Calculated properties

With DFT-PBEsol, we obtain for ordered Pt2Ge0.5Sn0.5 [P-6m2] a cell volume per atom of 16.0 Å³/atom.

Experimentally, Mn2Sb (P4/nmm) has a volume of 18.17 Å³/atom (diffraction). Calculations on tetragonal Mn2Sb [P4/nmm] with DFT-PBE yield a cell volume per atom of 16.6 Å³/atom.

Calculations on SrPbTi2O6 [P4/mmm] (-1% uniaxial strain along [001]) with DFT-PBE yield a cell volume per atom of 12.3 Å³/atom.

As measured, HfO2 (Fm-3m) has a volume of 11.15 Å³/atom (diffraction). Calculations on cubic HfO2 [Fm-3m] with DFT-PBE yield a cell volume per atom of 11.0 Å³/atom.

With rev-vdW-DF2, we obtain for Sn2WS3Se3 [P3m1] a cell volume per atom of 22.9 Å³/atom.

With MACE-MPA-0 (machine-learned potential), we obtain for Y3GaN4 [R-3m] a cell volume per atom of 13.5 Å³/atom.

With PET-OMat-S (machine-learned potential), we obtain for Ga2Sb2SeSTe4 [Imm2] a cell volume per atom of 27.6 Å³/atom.

With DFT-PBEsol, we obtain for ordered Al0.5Ga1.5O3 [Cm] (+0.75% isotropic strain within the (001) plane) a cell volume per atom of 10.3 Å³/atom.

Calculations on ordered Ge0.5Si0.5O2 [I4_1md] (+0.5% isotropic strain within the (001) plane) with DFT-PBEsol yield a cell volume per atom of 8.7 Å³/atom.

With LAK, we obtain for Al2GaB3Sb6 [P3m1] a cell volume per atom of 24.6 Å³/atom.

In experiments on CuSc (Pm-3m), the volume is 17.26 Å³/atom (diffraction). With PET-MAD-S 1.6 (machine-learned potential), we obtain for B2 CuSc a cell volume per atom of 17.1 Å³/atom.

Experiment gives Nb (Im-3m) at ambient pressure a volume of 18.07 Å³/atom (diffraction). With DFT-PBEsol, we obtain for bcc niobium (at 4 GPa) a cell volume per atom of 17.1 Å³/atom.